{"compound": "rhombohedral Al3 Co2 Fe3", "space_group": "R3m, no. 160", "system": "under 3 GPa pressure", "method": "r2SCAN meta-GGA", "remark": "doubtful", "density of states within about 0.2 eV of the Fermi level [states/eV per atom]": 0.577, "spin polarisation near the Fermi level [%]": -17.87, "largest spin moment on one atom [μB]": 2.724}
{"compound": "tetragonal Ag3 Co4", "space_group": "I4/mmm, no. 139", "method": "HSE06 hybrid DFT", "theoretical band gap [eV]": 0.00}
{"compound": "cubic Hf1 Ir2 Sc1", "space_group": "Pm3̄m, no. 221", "method": "DFT (PBEsol)", "formation energy [eV per atom]": -0.94}
{"compound": "orthorhombic Ag1 Co1 Ru1", "space_group": "Pmm2, no. 25", "method": "r2SCAN meta-GGA", "density of states within about 0.2 eV of the Fermi level [states/eV per atom]": 0.770, "spin polarisation near the Fermi level [%]": -40.58, "largest spin moment on one atom [μB]": 2.126}
{"compound": "MnPtNi2", "space_group": "P4/mmm", "method": "DFT-LDA", "orbital moment of the most magnetic element [μB]": 0.108, "Poisson's ratio (Hill average)": 0.300, "longitudinal speed of sound in a polycrystal [km/s]": 5.485, "transverse speed of sound in a polycrystal [km/s]": 2.931, "elastic Debye temperature [K]": 429.7}
{"compound": "LaPtIn4Ga2", "space_group": "P4/mmm", "method": "SevenNet-0 (machine-learned potential)", "bulk modulus [GPa]": 67}
{"compound": "monoclinic Ge1 Se1 Sn1 Te1", "space_group": "P2₁/m, no. 11", "method": "DFT-LDA", "remark": "doubtful: it includes the strain energy of another functional's geometry", "formation energy [eV per atom]": -0.21}
{"compound": "tetragonal Al1 Au4 Ca5", "space_group": "P4/mmm, no. 123", "method": "r2SCAN meta-GGA", "density of states within about 0.2 eV of the Fermi level [states/eV per atom]": 0.641}
{"compound": "triclinic Hg4 S4 Se1 Zn1", "space_group": "P1, no. 1", "method": "N12", "remark": "doubtful: it includes the strain energy of another functional's geometry", "formation energy [eV per atom]": -0.22}
{"compound": "tetragonal Ag1 Li1 Na2 O2", "space_group": "I4/mmm, no. 139", "method": "DFT (PBEsol)", "lowest optical phonon at the zone centre (negative if imaginary) [cm⁻¹]": 142.4}
{"compound": "BeMg2SeTe2", "space_group": "Imm2", "system": "+1.2% biaxial strain in the (010) plane", "method": "HSE06 hybrid DFT", "theoretical smallest direct gap [eV]": 2.633, "median energy of the optical transitions [eV]": 6.227, "energy relative to the unstrained cell [meV/atom]": 1.919, "mean in-plane stress, positive in tension [GPa]": 0.975}
{"compound": "Y6ScAlN8", "space_group": "P2/m", "method": "DFT (PBEsol)", "median energy of the optical transitions [eV]": 3.162}
{"compound": "rhombohedral Pb3 Te5 Zn2", "space_group": "R3̄m, no. 166", "method": "r2SCAN meta-GGA", "density of states within about 0.2 eV of the Fermi level [states/eV per atom]": 0.050}
{"compound": "trigonal C2 Nb3 P2 Sc1", "space_group": "P3m1, no. 156", "system": "[11̄00] axis strained uniaxially by +0.5%", "method": "r2SCAN meta-GGA", "density of states within about 0.2 eV of the Fermi level [states/eV per atom]": 0.221, "energy relative to the unstrained cell [meV/atom]": 0.304, "uniaxial stress, positive in tension [GPa]": 1.406}
{"compound": "orthorhombic O4 Sn1 V1", "space_group": "Pmn2₁, no. 31", "method": "DFT-LDA", "net magnetic moment [μB per atom]": 0.17}
{"compound": "orthorhombic Mg2 Sb2 Zn1", "space_group": "Ibam, no. 72", "method": "PET-OMat-S (machine-learned potential)", "bulk modulus [GPa]": 44}
{"compound": "tetragonal Ni5 Rh3", "space_group": "I4̄m2, no. 119", "method": "DFT (PBEsol)", "remark": "without LO-TO splitting", "highest zone-center phonon frequency [cm⁻¹]": 267}
{"compound": "α-CsPbCl₃", "system": "[110] axis strained uniaxially by +1%", "method": "DFT (PBEsol)", "theoretical band gap [eV]": 1.81}
{"compound": "monoclinic Al1 In1 P1 Sb1", "space_group": "Pm, no. 6", "method": "r²SCAN+rVV10", "mean electron effective mass [electron masses]": 0.15}
{"compound": "Mn5Fe4Rh", "space_group": "P4/mmm", "method": "PBEsol+SOC", "net magnetic moment [μB per atom]": 1.60}
{"compound": "Ga4BPAs4", "space_group": "Imm2", "system": "+2% biaxial strain in the (100) plane, other dimensions held", "method": "PBE0", "theoretical smallest direct gap [eV]": 1.641}
{"compound": "monoclinic Ge3 Si1 Ta1 W1", "space_group": "C2, no. 5", "method": "PET-OMat-S (machine-learned potential)", "shear modulus (Hill average) [GPa]": 88.36, "Young's modulus (Hill average) [GPa]": 225.1, "Poisson's ratio (Hill average)": 0.274, "longitudinal speed of sound in a polycrystal [km/s]": 5.104, "transverse speed of sound in a polycrystal [km/s]": 2.850, "elastic Debye temperature [K]": 378.6}
{"compound": "orthorhombic Ag2 Pt6 Zn1", "space_group": "Fmmm, no. 69", "system": "+1.2% (001) biaxial strain", "method": "HISS", "theoretical band gap [eV]": 0.00}
{"compound": "As2O3", "space_group": "R3m", "method": "HSE06+D3", "volume [Å³ per atom]": 18.5, "expt.": "As2O3 (P21/c): volume = 16.25 Å³/atom (100 K, diffraction)"}
{"compound": "trigonal Cd2 Ge2 Se1 Te3", "space_group": "P3m1, no. 156", "method": "r²SCAN+rVV10", "volume [Å³ per atom]": 32.6}
{"compound": "hexagonal Co3 Re1", "space_group": "P6₃/mmc, no. 194", "system": "constrained to the ReIr₃ lattice", "method": "WC", "theoretical band gap [eV]": 0.00}
{"compound": "orthorhombic Ge1 O4 Si1", "space_group": "Cmmm, no. 65", "method": "DFT (PBEsol)", "density [g/cm³]": 5.286, "mean distance to the nearest neighbour [Å]": 1.809, "lattice constant a [Å]": 6.062, "lattice constant b [Å]": 6.129, "lattice constant c [Å]": 2.785, "mean distance from the Ge site to its 6 nearest neighbours [Å]": 1.881}
{"compound": "cubic Cu1 Ni2 Sn1", "space_group": "Fm3̄m, no. 225", "system": "[110] axis strained uniaxially by +3%", "method": "HSE06 hybrid DFT", "theoretical band gap [eV]": 0.00}
{"compound": "tetragonal Cu9 Ga1 Sc2", "space_group": "P4/mmm, no. 123", "method": "MACE-MPA-0 (machine-learned potential)", "formation energy [eV per atom]": -0.09}
{"compound": "rhombohedral O3 Sn1 Ti1", "space_group": "R3̄c, no. 167", "method": "DFT (PBEsol)", "formation energy [eV per atom]": -2.28}
{"compound": "tetragonal Ba1 Cu1 Ni1 O5 Y1", "space_group": "P4mm, no. 99", "method": "revTPSS", "density of states within about 0.2 eV of the Fermi level [states/eV per atom]": 0.406}
{"compound": "monoclinic Ag1 Co8 Ni1 Pt2", "space_group": "P2/m, no. 10", "method": "DFT (PBEsol)", "shortest distance from Ag to its first shell of neighbours [Å]": 2.576, "longest distance from Ag to its first shell of neighbours [Å]": 2.725}